According to SCC-DFTB (tight binding), bcc metallic silver has an average DOS within approximately ±0.2 eV of the Fermi level of 0.350 states/eV per atom, an average electron speed at the Fermi level of 11.49 10⁵ m/s and a structural energy difference ΔE relative to the fcc phase of 17.61 meV atom⁻¹.

According to r2SCAN meta-GGA, Sn2HfGeP4 [Cm] has an E_form of -0.10 eV atom⁻¹.

According to revPBE, beta-LiPb [Pm-3m] (-3.6% uniaxial strain along [110], other dimensions held) has a calculated E_gap of 0.00 eV.

At the PBE+D3 level, orthorhombic lead metagermanate [Cmcm] (remark: doubtful: it includes the strain energy of another functional's geometry) shows an E_form of -1.41 eV atom⁻¹.

According to r2SCAN meta-GGA, cubic Laves phase LuAl2 [Fd-3m] has a Poisson's ratio from the Hill-averaged bulk and shear moduli of 0.190, a polycrystalline longitudinal elastic wave velocity v_l of 5.306 km/s, a speed of sound (shear waves, polycrystal) of 3.281 km/s and an elastic Debye temperature θ_D of 403.5 K. In the lab, it shows a Debye temperature of 384 K (calorimetric, low-temperature heat capacity).

At the DFT (PBEsol) level, rhombohedral GaAlO3 [R3] (+3% biaxial strain in the (0001) plane, other dimensions held) shows an average electron effective mass of 0.30 m₀.

According to DFT-LDA, orthorhombic Al3B5N8 [Pmm2] (at 3 GPa) (remark: doubtful) has an average electron effective mass of 0.88 m₀.

At the r2SCAN meta-GGA level, orthorhombic Y2Re2AlSb [Amm2] (on the lattice of Y2Mn2AlSb) shows an average DOS within approximately ±0.2 eV of the Fermi level of 0.586 states/eV per atom.

According to GW (G0W0 from PBE), tetragonal Zr3GeO8 [I-42m] has a calculated E_gap of 5.59 eV.

At the vdW-DF-cx level, rhombohedral AuZn [R-3m] shows a calculated E_gap of 0.00 eV. Experimentally, AuZn (CsCl type, Pm-3m) has a band gap of 0 eV (a metal, no gap).

At the PBE+D3 level, hexagonal strontium monoxide [P6_3/mmc] (started as P63/mmc) shows a total energy with respect to the NaCl-type structure of 80.00 meV atom⁻¹.

At the DFT (PBEsol) level, tetragonal Pb4SSe3 [I4/mmm] (+0.75% uniaxial strain along [001]) (remark: doubtful: the gap is so narrow that the bands may be crossed or inverted) shows a calculated E_gap of 0.14 eV.

At the DFT (PBE) level, trigonal CoPtCu [P3m1] (on the lattice of CoNiCu) shows an average DOS within approximately ±0.2 eV of the Fermi level of 0.739 states/eV per atom, an electron spin polarization in an energy window around E_F of -58.57 % and a maximum local spin moment of 1.556 Bohr magnetons.

According to MACE-MPA-0 (machine-learned potential), monoclinic Bi3AlO6 [Cm] has a frequency of the lowest Γ-point optical mode (negative values denote imaginary frequencies) of -130.4 cm^-1.

At the DFT-LDA level, monoclinic SnSiO4 [P2_1/c] (+2% uniaxial strain along [100]) shows a calculated E_gap of 1.96 eV.

At the SevenNet-l3i5 (machine-learned potential) level, RbNaPb2I6 [P4/mmm] (remark: without LO-TO splitting) shows a highest optical phonon frequency at Γ of 126 cm^-1.

At the r2SCAN+rVV10 level, monoclinic SnGe3Se4 [Cc] (remark: doubtful: it includes the strain energy of another functional's geometry) shows an E_form of -0.27 eV atom⁻¹.

According to TPSS, Ni2B [I4/mcm] has a calculated E_gap of 0.00 eV. In the lab, it shows a band gap of 0 eV (metallic, no gap).

At the DFT (PBE) level, trigonal W2SeTe3 [P3m1] shows a calculated E_gap of 0.62 eV.

At the DFT (PBE) level, monoclinic Pt2Co2GeSi3 [Pm] shows an E_form of -0.56 eV atom⁻¹.

At the DFT (PBE) level, tetragonal HfSiN2 [P4/mmm] shows an elastic stiffness coefficient c13 of 110.2 GPa, an elastic stiffness coefficient c33 of 369.8 GPa, an elastic stiffness coefficient c44 of 23.70 GPa and a Poisson's ratio from the Hill-averaged bulk and shear moduli of 0.351.

At the DFT (PBEsol) level, monoclinic AlInGa4P4As2 [Cm] (+2% biaxial strain in the (100) plane) shows a unit-cell parameter a of 6.795 Å, a b-axis lattice constant of 12.09 Å, a length of lattice vector c of 6.978 Å, a theoretical density of 4.285 g/cm3, an avg. NN distance r_NN of 2.410 Å and a shortest Al–neighbor distance in the first coordination shell of 2.425 Å.

At the PET-OMat-S (machine-learned potential) level, monoclinic FeCo2NiB2 [Cm] shows a frequency of the lowest Γ-point optical mode (negative values denote imaginary frequencies) of 124.4 cm^-1.

According to DFT (PBEsol), a sheet of TaSe2 (+2% uniaxial strain in its plane, at right angles to a shortest lattice vector, other dimensions held) has an avg. NN distance r_NN of 2.590 Å, a thickness between the outermost atoms of 3.317 Å, a shortest Se–neighbor distance in the first coordination shell of 2.590 Å and a longest Se bond length in the first coordination shell of 2.604 Å.